Sc3Al2N5 [Immm], +1.5% shear strain between [100] and [001]
functional: DFT-PBEsol
direction-averaged hole mass mh (harmonic mean): 0.409 mₑ
E_strain: 0.811 meV/atom
τ: 1.720 GPa

Na₂H₃CO₄F [P2₁/m]
functional: DFT (r2SCAN)
remark: doubtful
direction-averaged hole mass mh (harmonic mean): 5.740 mₑ

FePS₃, freestanding sheet
functional: DFT-PBEsol
remark: doubtful
WF: 4.91 eV

Nb₃WO₈ [Immm]
functional: DFT-PBEsol
volume: 11.5 Å^3/atom

B2 TiRu, [001] axis strained uniaxially by +1%
functional: DFT-PBEsol
calculated density: 8.713 g/cm³
mean nearest-neighbour distance: 2.642 Å
d_min(Ru–first shell): 2.642 Å
maximum first-shell bond length around ruthenium: 2.642 Å
avg. transverse strain εT: -0.238 %

rock-salt GaP [Fm-3m]
functional: DFT-PBEsol
calculated density: 5.074 g/cm³
mean nearest-neighbour distance: 2.545 Å
lattice constant a: 5.089 Å
shortest Ga nearest-neighbor distance: 2.545 Å
lab value: GaP (F-43m): density = 4.13 g/cm³ (theoretical density)

Mg₂Sc₂AlGaO₈ [Pm], [100] axis strained uniaxially by +0.8%
functional: DFT (LDA)
E_strain: 0.374 meV/atom
uniaxial stress (+ tensile, − compressive): 1.553 GPa

cubic perovskite CaSnO₃ [Pm3̄m]
functional: DFT-PBE
Poisson's ratio (Voigt–Reuss–Hill average): 0.264
longitudinal wave speed cL in a polycrystal: 7.114 km s⁻¹
transverse elastic wave velocity in the polycrystal: 4.028 km s⁻¹
Debye temperature from elastic constants: 560.8 K
lab value: CaSnO3 (orthorhombic, Pnma): longitudinal speed of sound = 6.97 km/s (polycrystal), transverse speed of sound = 4.02 km/s (polycrystal)

AgInAsCl [P3m1], +2% equibiaxial strain in (0001)
functional: r2SCAN+rVV10
volume: 28.2 Å^3/atom

Ba₂SnTiO₆ [Fm3̄m]
functional: PBE+U
relative energy vs. the Amm2 polymorph: -4.80 meV/atom

CdVFeO4 [Pnma]
functional: PBE+U
lattice constant a: 9.380 Å
cell parameter along the b axis: 3.050 Å
lattice parameter c: 10.84 Å

Cs₂SnBr₂I₄ [Imm2], [001] axis strained uniaxially by -1.6%
functional: DFT-PBE
maximum first-shell bond length around cesium: 4.245 Å
avg. transverse strain εT: 0.439 %

Ca₃GeN [Pm3̄m]
functional: MS2
volume: 21.8 Å^3/atom
lab value: volume = 21.53 Å³/atom (diffraction)

TaSSe [P6₃mc], at 1 GPa
functional: r2SCAN+D3(BJ)
electronic density of states near the Fermi level (within about 0.2 eV): 0.780 states/eV per atom

ScNbO4 [I-4m2]
functional: DFT-PBEsol
remark: without LO-TO splitting
highest phonon wavenumber at q = 0 (without LO–TO splitting): 654 cm-1

YScAlN3 [C2/m]
functional: DFT (r2SCAN)
average electron effective mass: 0.33 mₑ